DFT results

With PBEsol, we obtain for tetragonal BaGe2IrPb (I4mm, #107) a V/N of 23.2 Å³ per atom.
Calculations on orthorhombic Ba3Fe2O5 (Immm, #71) with PBEsol+DMFT yield a largest persistent d-electron local moment in the paramagnet of 3.804 Bohr magnetons and a largest instantaneous d-shell magnetic moment of 3.850 Bohr magnetons.
Calculations on tetragonal H4K2Mg (I4/mmm, #139) with GW (G₀W₀@PBEsol) yield a calculated lowest direct band-gap energy E_dir of 6.072 eV.
With MACE-MPA-0 (machine-learned potential), we obtain for MnPt4Li3 (Pmmm) (remark: without LO-TO splitting) a highest Γ-point phonon frequency of 395 cm⁻¹.
Calculations on RbNaMgCdBi2 (Pmm2) with HSEsol (remark: doubtful: the gap is so narrow that the bands may be crossed or inverted) yield a calculated VBM–CBM gap of 0.14 eV.
Calculations on beta-O2Te (Pbca, #61) (-1.6% axial strain in the [001] direction) with rev-vdW-DF2 yield a V/N of 15.1 Å³ per atom. Measurements on unstrained O2Te (Pbca) find a volume of 15.36 Å³/atom (diffraction).
Calculations on tetragonal La2NiO6Sn (P4/mmm, #123) with revTPSS (remark: doubtful) yield a largest single-site spin moment (m_max) of 1.453 Bohr magnetons.
With r2SCAN, we obtain for orthorhombic N5Ta2W3 (Amm2, #38) an a-axis length of 2.888 Å, a b of 2.890 Å, a c-axis lattice parameter of 25.09 Å, a mass per unit volume of 15.60 g cm⁻³, an avg. NN distance rNN of 2.200 Å and a minimum distance from N to its nearest neighbors of 2.186 Å.
Calculations on tetragonal AgDyLa2 (I4/mmm, #139) with PET-OMat-S (machine-learned potential) yield a B0 of 35 GPa.
Calculations on tetragonal C4CaO4 (I4_1/amd, #141) with r2SCAN yield a V/N of 13.6 Å³ per atom.
With PBEsol, we obtain for cubic SeTe (Fm-3m, #225) a mass per unit volume of 6.573 g cm⁻³, an avg. NN distance rNN of 2.966 Å, an a-axis length of 5.932 Å and a shortest Te nearest-neighbor distance of 2.966 Å.
Calculations on monoclinic Bi2O4Sr (C2/m, #12) ((100) biaxial strain, ε = -1%) with r2SCAN+D3(BJ) (remark: doubtful) yield an orientationally averaged effective hole mass (harmonic average) of 1.735 m_0.
Calculations on trigonal Ca3Ga3O14Sn2V (P321, #150) (at the lattice parameters of Ca3Al3Sn2VO14) with HSE06 (remark: doubtful) yield an extinction coefficient at 589 nm of 0.000.
With HSE06, we obtain for monoclinic MnO4S (C2/c, #15) (remark: not the ground state) a calculated VBM–CBM gap of 4.64 eV.
With r2SCAN, we obtain for BaRu3Ni2 (P6/mmm) a B0 of 156 GPa.
Calculations on inverse Heusler CoGeMn2 (F-43m, #216) ((001) biaxial strain, ε = -1.5%) with SevenNet-0 (machine-learned potential) yield an energy relative to the unstrained structure of 0.585 meV atom⁻¹ and a mean in-plane stress (negative in compression) of -0.513 GPa.